Computed values

## CaO6Sn2Sr [P4/mmm, tetragonal]
r²SCAN results
remark: doubtful: it includes the strain energy of another functional's geometry
formation energy: -2.5 eV/atom

## SSr2Te [R-3m, rhombohedral]
PET-OMat-S (machine-learned potential) results
formation energy: -1.9 eV/atom

## LiAuSe [P63/mmc]
r²SCAN results
formation energy: -0.5 eV/atom

## NiO4RbS [P2_1, monoclinic]
PBE+U results
formation energy: -1.7 eV/atom

## InNiTi [Amm2, orthorhombic]
SCAN results
remark: doubtful: it includes the strain energy of another functional's geometry
formation energy: -0.2 eV/atom

## As8FeNi [C2/c, monoclinic]
GGA-PBE results
formation energy: -0.1 eV/atom

## BaO6PbSn2 [P4/mmm, tetragonal]
GGA-PBEsol results
remark: doubtful: it includes the strain energy of another functional's geometry
formation energy: -1.8 eV/atom

## PtSbY [F-43m, cubic]
GGA-PBE results
formation energy: -1.2 eV/atom

## CoGe2Mn2Zn [P-6m2, hexagonal]
PET-OMat-S (machine-learned potential) results
formation energy: 0.0 eV/atom

## rocksalt BP
SevenNet-l3i5 (machine-learned potential) results
formation energy: 0.8 eV/atom
measured: BP (F-43m): formation enthalpy -115 kJ/mol (give or take 0.024, from β-rhombohedral boron and white phosphorus, at 298 K, by fluorine combustion calorimetry)

## N4NbTiZr2 [Pmmm, orthorhombic]
AM05 results
formation energy: -1.8 eV/atom

## La5Sb3 [P6_3/mcm, hexagonal]
RPBE results
remark: doubtful: it includes the strain energy of another functional's geometry
formation energy: -1.0 eV/atom
measured: formation enthalpy -853.7 kJ/mol (300 K, direct-reaction isoperibol calorimetry)

## BN3Sc2 [C2/m, monoclinic]
GGA-PBEsol results
remark: doubtful: it includes the strain energy of another functional's geometry
formation energy: -1.0 eV/atom

## Sc2InGaS6 [Cm]
GGA-PBE results
formation energy: -1.2 eV/atom

## Al3Pt [C2/m, monoclinic]
PET-OMat-S (machine-learned potential) results
formation energy: -0.5 eV/atom

## AlB5N6 [P3m1, trigonal]
DFT-LDA results
remark: doubtful: it includes the strain energy of another functional's geometry
formation energy: -1.1 eV/atom